Formula	Space group	Case	Functional	Remark	Result	measured
rock-salt VC	Fm-3m	-	DFT (PBEsol)	-	electronic density of states near the Fermi level (within about 0.2 eV) 0.552 states/eV per atom; mean magnitude of the group velocity on the Fermi surface 4.738 10⁵ m/s; isotropic shear modulus μ (Hill approximation) 222.6 GPa; modulus of elasticity (Hill average) 543.3 GPa; elastic stiffness coefficient c11 694.4 GPa; elastic stiffness coefficient c12 138.4 GPa	shear modulus = 159 GPa, Young's modulus = 422 GPa
Cd4S2SeTe	P3m1	-	PET-OMat-S (machine-learned potential)	-	lowest optical-branch frequency at the BZ center (negative for an imaginary mode) 26.34 cm^-1	-
orthorhombic ordered W₀.₅Mo₀.₅N	#26	-0.8% biaxial strain in the (010) plane	DFT (PBEsol)	-	first-shell W bond distance (max.) 2.175 Å; relative change in the (010) interplanar spacing 0.725 %	-
cubic BN	-	+1.5% uniaxial strain along [111]	r2SCAN meta-GGA	-	atomic volume 6.0 Å3/atom	unstrained BN (F-43m): volume = 5.91 Å³/atom (diffraction)
tetragonal Pb₂Pd₂Yb	#139	at 4.5 GPa	RPBE	-	electronic density of states near the Fermi level (within about 0.2 eV) 0.858 states/eV per atom	-
orthorhombic Au₄In₇Sb	#38	at 2 GPa	DFT-LDA	-	atomic volume 22.4 Å3/atom	-
tetragonal OSZr	-	+0.75% biaxial strain in the (001) plane	DFT (PBE)	-	relative change in the (001) interplanar spacing -0.584 %	-
hexagonal Cr₄MoN₅	#187	-	revPBE	-	electronic density of states near the Fermi level (within about 0.2 eV) 0.739 states/eV per atom	-
rhombohedral ordered CdSe₀.₅Te₀.₅	#166	-	DFT (PBE)	-	electronic density of states near the Fermi level (within about 0.2 eV) 0.294 states/eV per atom; mean magnitude of the group velocity on the Fermi surface 4.292 10⁵ m/s	-
trigonal CrGeO₆Sr₂	#164	-	DFT (PBEsol)	-	enthalpy of formation -2.26 eV atom⁻¹	-
NbIrCoAl	P4mm	-	DFT (PBEsol)	-	atomic volume 13.5 Å3/atom	-
orthorhombic AlB₃N₂P₂	#25	-	PET-OMAD-S (machine-learned potential)	doubtful: it includes the strain energy of another functional's geometry	enthalpy of formation -0.21 eV atom⁻¹	-